DFT results

We ran DFT (r2SCAN) on InGa$_{3}$Sb$_{2}$As$_{2}$ in P3m1, #156 and found that its volume is 27.2 Å3/atom.
We ran SevenNet-0+D3(BJ) (machine-learned potential) on BaPdO3 in P63mc and found that its volume is 15.1 Å3/atom.
We ran MACE-MPA-0 (machine-learned potential) on CoAl in P6/mmm, #191 and found that its volume is 13.8 Å3/atom.
When CaO$_{2}$ in C2/c, #15 is calculated with DFT (PBEsol), the volume is 12.4 Å3/atom.
We ran DFT (r2SCAN) on SrSn$_{2}$Br$_{5}$Cl in Cm, #8 and found that its volume is 34.3 Å3/atom.
We ran PBEsol+D3(BJ) on InGa$_{2}$Al$_{3}$As$_{6}$ in P3m1, #156 (+3% equibiaxial strain in (0001)) and found that its volume is 24.1 Å3/atom.
We ran r2SCAN+D3(BJ) on SiP in R-3m and found that its volume is 20.2 Å3/atom. In the lab, SiP (Cmc21) shows a volume of 20.64 Å³/atom (293 K, diffraction).
We ran DFT (PBEsol) on Mg2RuPtCu4 in #139 and found that its volume is 13.3 Å3/atom.
When In$_{4}$Se$_{3}$S$_{3}$ in Cm, #8 is calculated with rVV10, the volume is 25.5 Å3/atom.
We ran DFT (r2SCAN) on YTeF in Cmcm, #63 and found that its volume is 24.9 Å3/atom.
We ran MACE-MPA-0+D3(BJ) (machine-learned potential) on CN$_{6}$O in Pnma, #62 (P = 4 GPa) and found that its volume is 11.6 Å3/atom. In the lab, CN6O (Pnma) at ambient pressure shows a volume of 13.58 Å³/atom (150 K, diffraction).
When tetragonal zircon BiVO4 in I41/amd (+3% uniaxial strain along [001]) is calculated with PET-OMAD-S (machine-learned potential), the volume is 14.3 Å3/atom. Measurements on unstrained BiVO4 (I41/amd) find a volume of 14.63 Å³/atom (diffraction).
When Ta$_{8}$MnMo in P$\bar{1}$, #2 (P = 10 GPa) is calculated with DFT (PBEsol), the volume is 16.0 Å3/atom.
When CdI2-type SnSe$_{2}$ is calculated with r2SCAN+D3(BJ), the volume is 26.3 Å3/atom. Experiment gives it a volume of 25.73 Å³/atom (diffraction).
When YGeNO$_{2}$ in Imma, #74 is calculated with DFT (r2SCAN), the volume is 10.7 Å3/atom.
We ran DFT (r2SCAN) on Nb$_{4}$GaSiN$_{2}$ in P$\bar{6}$m2, #187 and found that its volume is 13.9 Å3/atom.